DFT results

Task: estimate the DFT (r2SCAN) result for eta-Mn$_{3}$N$_{2}$ (remark: not an altermagnet).
Answer: spin polarisation of a current along its best direction 0.00 %, largest altermagnetic splitting 0.00 eV and mean altermagnetic splitting 0.000 eV

Task: estimate the DFT (r2SCAN) result for the MnP-type NiSi (001) surface (Pnma) (no spin).
Answer: surface energy 1.91 J/m²

Q: What does DFT (r2SCAN) give for stannite CuZn2GaSe4 (I-42m)?
A: The shear modulus is 31 GPa and the Young's modulus is 81 GPa.

Task: estimate the DFT (r2SCAN) result for Ba3Sb2P (P-62m).
Answer: bulk modulus 32 GPa

Q: What does hybrid DFT (HSE06) give for monoclinic Cu$_{2}$In$_{2}$Se$_{3}$S (C2)?
A: The calculated band gap is 0.88 eV.
When CuInSe1.5S0.5 (alloy, I-42d) is measured, the band gap is 1.1 eV (film, 295 K, optical transmission).

Task: estimate the GW (G₀W₀@r2SCAN) result for trigonal Mo$_{2}$TeS$_{3}$ (P3m1) (start: r²SCAN).
Answer: calculated band gap 0.59 eV

Task: estimate the DFT (r2SCAN) result for the (312) surface of Ta6AlSb (Pm-3).
Answer: surface energy 2.21 J/m²

Q: What does r2SCAN+rVV10 give for monoclinic HfZrSeS$_{5}$ (Pm)?
A: The net moment is 0.00 μB per atom.

Task: estimate the DFT (r2SCAN) result for TiNb3N4 (Pm-3m).
Answer: shear modulus 147.5 GPa and Young's modulus 383 GPa

Q: What does hybrid DFT (HSE06) give for monoclinic SiTeS (P2$_{1}$/c)?
A: The calculated band gap is 2.67 eV.

Task: estimate the AFQMC on cohesion (against r2SCAN) result for chalcopyrite MgSiP$_{2}$.
Answer: correction by AFQMC to the cohesive energy 0.05 eV per atom

Task: estimate the DFT (r2SCAN) result for monoclinic Ag$_{3}$F$_{5}$ (P2$_{1}$/m).
Answer: energy of formation -1.27 eV per atom